Simulation summary

Y5NpN6 [C2/m] was studied in DFT (r2SCAN), where its V/N equals 14.7 Å³/atom.
Nb5Ta4Zr [#123] was studied in DFT (r2SCAN), where its V/N equals 18.5 Å³/atom.
Within r²SCAN+rVV10, GaHoRb2I6 [#148] is found to have a V/N of 43.3 Å³/atom.
palladium diselenide [#58] was studied in DFT (r2SCAN), where its V/N equals 20.8 Å³/atom. Experimentally, PdSe2 (Pbca) has a volume of 21.20 Å³/atom (diffraction).
Within r²SCAN+U, ULi2Cl5 [#59] is found to have a V/N of 24.3 Å³/atom.
Within r²SCAN+rVV10, C18H18BNO [P-1] is found to have a V/N of 8.7 Å³/atom.
Within DFT (r2SCAN), ZnCu2PdSc4 [#166] is found to have a V/N of 17.6 Å³/atom.
YSc2RhAl3Si2 [Amm2] was studied in DFT (r2SCAN), where its V/N equals 17.7 Å³/atom.